When ordered Sc$_{0.8}$In$_{0.2}$N [R$\bar{3}$m, rhombohedral] is calculated with DFT-PBEsol, the lattice constant a is 3.198 Å, the lattice constant c is 38.85 Å, the density is 5.280 g/cm³, the mean distance to the nearest neighbour is 2.244 Å, the shortest distance from N to its first shell of neighbours is 2.223 Å and the longest distance from N to its first shell of neighbours is 2.302 Å.
We ran DFT-PBE on Na6MnAs4 [P63mc] and found that its lattice constant a is 9.413 Å and its lattice constant c is 7.146 Å.
When monoclinic Ge2IrNi2PdSi2 [Pm] (biaxially strained by -0.75% in the (001) plane) is calculated with DFT-PBEsol, the lattice constant a is 5.287 Å, the lattice constant b is 3.431 Å, the lattice constant c is 6.038 Å, the density is 9.359 g/cm³, the mean distance to the nearest neighbour is 2.345 Å and the shortest distance from Si to its first shell of neighbours is 2.284 Å.
We ran DFT-r2SCAN on AgCd$_{2}$AlTe$_{4}$ [Pmm2, orthorhombic] and found that its lattice constant a is 4.526 Å, its lattice constant b is 9.099 Å, its lattice constant c is 6.453 Å, its density is 5.437 g/cm³ and its mean distance to the nearest neighbour is 2.690 Å.
We ran DFT-PBE on Ga3AlAsSb3 [P3m1] and found that its lattice constant a is 4.309 Å, its lattice constant c is 14.20 Å, its density is 4.918 g/cm³ and its mean distance to the nearest neighbour is 2.616 Å.
When Ga$_{4}$AlP$_{4}$As [Imm2, orthorhombic] (biaxially strained by +0.8% in the (001) plane) is calculated with DFT-PBEsol, the lattice constant a is 3.912 Å, the lattice constant b is 3.913 Å, the lattice constant c is 27.20 Å, the density is 4.026 g/cm³, the mean distance to the nearest neighbour is 2.376 Å and the shortest distance from Al to its first shell of neighbours is 2.375 Å.
We ran PBE+D3(BJ) on HfPtS$_{2}$Se$_{2}$ [Pm, monoclinic] (uniaxial strain ε = -1% along [010]) and found that its lattice constant a is 5.811 Å, its lattice constant b is 3.613 Å, its lattice constant c is 5.960 Å, its density is 7.905 g/cm³, its mean distance to the nearest neighbour is 2.475 Å and its shortest distance from Hf to its first shell of neighbours is 2.483 Å.
We ran DFT-PBEsol on Sr$_{2}$BiTaO$_{6}$ [Pmm2, orthorhombic] (under an applied pressure of 6 GPa) and found that its lattice constant a is 3.936 Å, its lattice constant b is 7.569 Å, its lattice constant c is 5.144 Å, its density is 7.163 g/cm³, its mean distance to the nearest neighbour is 2.070 Å and its shortest distance from O to its first shell of neighbours is 1.862 Å.
We ran DFT-PBE on TaNbO$_{5}$ [Pmm2, orthorhombic] (biaxially strained by +2% in the (100) plane) and found that its lattice constant a is 3.801 Å, its lattice constant b is 13.33 Å, its lattice constant c is 4.031 Å, its density is 5.755 g/cm³, its mean distance to the nearest neighbour is 1.880 Å and its shortest distance from Nb to its first shell of neighbours is 1.783 Å.
When monoclinic Ag$_{3}$VO$_{4}$ is calculated with DFT-r2SCAN, the lattice constant a is 10.07 Å, the lattice constant b is 4.989 Å, the lattice constant c is 10.21 Å, the density is 6.298 g/cm³, the mean distance to the nearest neighbour is 1.915 Å and the β of the conventional cell is 115.6 °. In experiments on it, a = 10.188, b = 4.975, c = 10.201 Å (single crystal, 153 K, single-crystal X-ray diffraction, on the paper's own axes).
We ran DFT-PBE on Cd$_{2}$B$_{2}$O$_{5}$ [P$\bar{1}$, triclinic] and found that its lattice constant a is 3.525 Å, its lattice constant b is 6.466 Å, its lattice constant c is 10.07 Å, its density is 4.915 g/cm³, its mean distance to the nearest neighbour is 1.567 Å and its shortest distance from Cd to its first shell of neighbours is 2.223 Å. As measured, Cd2B2O5 (P-1) has a = 3.449, b = 6.36, c = 9.95 Å (X-ray structure determination, on the paper's own axes).
When GaInPSb [R3m, rhombohedral] (uniaxial strain ε = +1.6% along [0001]) is calculated with DFT-PBEsol, the lattice constant a is 4.226 Å, the lattice constant c is 21.07 Å, the density is 5.157 g/cm³, the mean distance to the nearest neighbour is 2.486 Å, the shortest distance from Sb to its first shell of neighbours is 2.622 Å and the longest distance from Sb to its first shell of neighbours is 2.847 Å.
We ran DFT-PBEsol on Zn2SeTe [Pm] and found that its lattice constant a is 7.148 Å, its lattice constant b is 4.142 Å, its lattice constant c is 10.12 Å, its density is 5.609 g/cm³ and its mean distance to the nearest neighbour is 2.502 Å.
When BaVSe3 [P63/mmc] (spins ferromagnetic) is calculated with DFT-PBEsol, the lattice constant a is 6.864 Å, the lattice constant c is 5.849 Å, the density is 5.918 g/cm³ and the mean distance to the nearest neighbour is 2.675 Å. Experimentally, BaVSe3 (P63/mmc) has a = 6.999, c = 5.862 Å (diffraction).
We ran DFT-PBE on Ta$_{2}$NbWO$_{8}$ [C2/m, monoclinic] and found that its lattice constant a is 9.960 Å, its lattice constant b is 5.698 Å, its lattice constant c is 4.980 Å, its density is 9.009 g/cm³, its mean distance to the nearest neighbour is 2.016 Å and its β of the conventional cell is 90.20 °.
When Al$_{2}$TaNbO$_{8}$ [Cm, monoclinic] (biaxially strained by +1.2% in the (001) plane) is calculated with DFT-PBEsol, the lattice constant a is 12.30 Å, the lattice constant b is 3.820 Å, the lattice constant c is 6.425 Å, the density is 5.271 g/cm³, the mean distance to the nearest neighbour is 1.874 Å and the shortest distance from Ta to its first shell of neighbours is 1.810 Å.
We ran DFT-PBEsol on ordered Ga$_{0.5}$Al$_{0.5}$N [P3m1, trigonal] (P3m1 configuration, 50% heteroatomic pairs) and found that its lattice constant a is 3.146 Å, its lattice constant c is 10.20 Å, its density is 4.739 g/cm³ and its mean distance to the nearest neighbour is 1.909 Å.
When WS$_{3}$ [Imma, orthorhombic] is calculated with DFT-PBEsol, the lattice constant a is 6.711 Å, the lattice constant b is 8.151 Å, the lattice constant c is 5.501 Å, the density is 6.181 g/cm³, the mean distance to the nearest neighbour is 2.296 Å and the shortest distance from W to its first shell of neighbours is 2.339 Å.
We ran DFT-PBE on GaAlAsSb [R3m] and found that its lattice constant a is 4.224 Å, its lattice constant c is 20.76 Å, its density is 4.557 g/cm³ and its mean distance to the nearest neighbour is 2.543 Å.
When ZrHfSiO$_{6}$ [P2, monoclinic] (under an applied pressure of 0.5 GPa) is calculated with DFT-PBEsol, the lattice constant a is 5.699 Å, the lattice constant b is 6.382 Å, the lattice constant c is 5.721 Å, the density is 3.523 g/cm³, the mean distance to the nearest neighbour is 1.766 Å and the shortest distance from O to its first shell of neighbours is 1.627 Å.
We ran DFT-PBEsol on SrTiO$_{3}$ [P4mm, tetragonal] (under an applied pressure of 15 GPa) and found that its lattice constant a is 3.807 Å, its lattice constant c is 3.807 Å, its density is 5.524 g/cm³, its mean distance to the nearest neighbour is 2.061 Å, its shortest distance from Sr to its first shell of neighbours is 2.692 Å and its longest distance from Sr to its first shell of neighbours is 2.692 Å. Experiment gives SrTiO3 (isometric, Pm-3m) at ambient pressure a density of 5.13 g/cm³ (single crystal).
When Ti2PtPdSi2 [Pmn21] (+2% biaxial strain in the (100) plane) is calculated with DFT-r2SCAN, the lattice constant a is 3.712 Å, the lattice constant b is 6.471 Å, the lattice constant c is 7.514 Å, the density is 8.343 g/cm³, the mean distance to the nearest neighbour is 2.499 Å and the shortest distance from Si to its first shell of neighbours is 2.424 Å.
We ran DFT-PBEsol on TaSbO$_{5}$ [Cmcm, orthorhombic] and found that its lattice constant a is 7.475 Å, its lattice constant b is 9.257 Å, its lattice constant c is 7.466 Å, its density is 4.920 g/cm³ and its mean distance to the nearest neighbour is 1.896 Å.
When Zn$_{4}$Ga$_{2}$O$_{7}$ [P6$_{3}$/mmc, hexagonal] (uniaxial strain ε = +0.75% along [11$\bar{2}$0]) is calculated with DFT-PBEsol, the lattice constant a is 3.195 Å, the lattice constant c is 32.89 Å, the density is 5.822 g/cm³, the mean distance to the nearest neighbour is 1.957 Å, the shortest distance from Ga to its first shell of neighbours is 1.849 Å and the longest distance from Ga to its first shell of neighbours is 2.086 Å.
We ran DFT-PBEsol on MnFeCo2 [P2/m] (+2.4% biaxial strain in the (010) plane) and found that its lattice constant a is 2.487 Å, its lattice constant b is 3.880 Å, its lattice constant c is 4.725 Å, its density is 8.434 g/cm³, its mean distance to the nearest neighbour is 2.398 Å and its shortest distance from Fe to its first shell of neighbours is 2.392 Å.
When W$_{3}$Ge$_{2}$Si$_{4}$ [Cm, monoclinic] is calculated with DFT-r2SCAN, the lattice constant a is 8.567 Å, the lattice constant b is 3.250 Å, the lattice constant c is 9.761 Å, the density is 10.69 g/cm³, the mean distance to the nearest neighbour is 2.604 Å and the β of the conventional cell is 112.3 °.
We ran DFT (LDA) on Cd$_{5}$ZnTe$_{6}$ [P3m1, trigonal] (biaxially strained by +1.5% in the (11$\bar{2}$0) plane) and found that its lattice constant a is 4.514 Å, its lattice constant c is 22.51 Å, its density is 5.912 g/cm³, its mean distance to the nearest neighbour is 2.747 Å, its shortest distance from Zn to its first shell of neighbours is 2.634 Å and its longest distance from Zn to its first shell of neighbours is 2.723 Å.
We ran PBE+U on Cr4Sn2O9F2 [C2/m] and found that its lattice constant a is 14.71 Å, its lattice constant b is 3.788 Å, its lattice constant c is 10.35 Å and its β of the conventional cell is 133.9 °.
We ran DFT-PBE on ordered CoGe$_{0.5}$Si$_{0.5}$ [P2$_{1}$, monoclinic] (uniaxial strain ε = +1% along [010]) and found that its lattice constant a is 4.515 Å, its lattice constant b is 4.576 Å, its lattice constant c is 4.530 Å, its density is 7.757 g/cm³, its mean distance to the nearest neighbour is 2.342 Å and its shortest distance from Si to its first shell of neighbours is 2.322 Å.
When Mo3ReS8 [Pmm2] is calculated with PBE+D3(BJ), the lattice constant a is 3.134 Å, the lattice constant b is 12.05 Å, the lattice constant c is 5.450 Å, the density is 5.896 g/cm³, the mean distance to the nearest neighbour is 2.392 Å and the shortest distance from Mo to its first shell of neighbours is 2.397 Å.
We ran rev-vdW-DF2 on ordered GeS$_{0.8}$Se$_{1.2}$ [P$\bar{3}$m1, trigonal] (biaxially strained by +1.2% in the (0001) plane) and found that its lattice constant a is 3.586 Å, its lattice constant c is 29.54 Å, its density is 4.872 g/cm³, its mean distance to the nearest neighbour is 2.533 Å, its shortest distance from S to its first shell of neighbours is 2.480 Å and its longest distance from S to its first shell of neighbours is 2.489 Å.
We ran DFT-PBEsol on ordered HgS$_{0.5}$Te$_{0.5}$ [P3m1, trigonal] (uniaxial strain ε = +2% along [0001]) and found that its lattice constant a is 4.352 Å, its lattice constant c is 7.348 Å, its density is 7.726 g/cm³, its mean distance to the nearest neighbour is 2.626 Å, its shortest distance from Te to its first shell of neighbours is 2.780 Å and its longest distance from Te to its first shell of neighbours is 2.829 Å.